First-principles data

| Compound | Space group | System | Theory | Remark | Result | experiment |
|---|---|---|---|---|---|---|
| InAlP2 | P-4m2 | magnesium dopant on an indium site (MgIn) | r2SCAN, against HSE06's band edges | - | acceptor charge transition level referenced to the VBM 0.07 eV; depth of the defect's deepest level from the nearer band edge 0.07 eV | - |
| Sc3MoN4 | P2/c | copper interstitial (Cu_{i}) | DFT (r2SCAN) | may include the filling of a band | binding energy of a single interstitial Cu atom -5.87 eV | - |
| Ba3In(BO3)3 | R-3 | - | DFT (r2SCAN) | - | elastic shear modulus 41 GPa; modulus of elasticity in tension 106 GPa | - |
| Tb3MgIn2 | P-3m1 | - | r2SCAN+rVV10 | - | elongation of the equilibrium crystal shape 1.01; flatness of the equilibrium crystal shape 1; Wulff area fraction of the main facet family 36 %; area-weighted mean surface energy from the Wulff construction 1.24 J m-2; sphericity Ψ of the equilibrium particle shape 0.96 | - |
| PbCu16Cd7Si8Se24S8 | Cm | - | r2SCANh | - | net magnetic moment μ 0.00 Bohr magnetons per atom | - |
| PrThCo4 | F-43m | spin-unpolarized | DFT (r2SCAN) | - | formation energy 0.15 eV atom⁻¹ | - |
| Ge-III | - | - | hybrid DFT (HSE06) | - | average volume per atom 20.8 Å^3/atom | volume = 20.45 Å³/atom (diffraction) |
| Si2BP | I-42d | - | HSEsol | - | net magnetic moment μ 0.00 Bohr magnetons per atom | - |
| Hf3CuO(023) surface | Cmcm | - | DFT (r2SCAN) | - | γ_surf 1.92 J m-2 | - |
| LiRu3Al4 | Pmmm | - | DFT (LDA) | - | elastic shear modulus 97 GPa; modulus of elasticity in tension 246 GPa | - |
| CsTmSiS4 | P212121 | - | the study of doping limits (r2SCAN, against HSE06's band edges) | - | n-type dopability limit below the conduction-band minimum (CBM) 0.87 eV; p-type doping limit above the VBM 0.05 eV | - |
| Ni2GaO4 | Fd-3m | - | DFT-PBEsol | - | average volume per atom 9.7 Å^3/atom | - |
| RuCuGa2 | Fm-3m | - | DFT (r2SCAN) | - | average volume per atom 13.4 Å^3/atom | - |
| alpha-SnS | Pnma | temperature: 300, carriers: holes, doping: 19 | r2SCAN's bands with HSE06's correction to the gap (with spin-orbit coupling) | - | bandgap calculated with spin–orbit coupling (SOC) 1.09 eV | band gap = 1.06 eV (single crystal, 300 K, indirect, XPS and IPES) |
| Co6H | P-3m1 | - | DFT (r2SCAN) | - | bulk modulus 203 GPa | - |
| ThGeO4 | I41/amd | - | hybrid DFT (HSE06) | - | calculated bandgap energy 5.77 eV | - |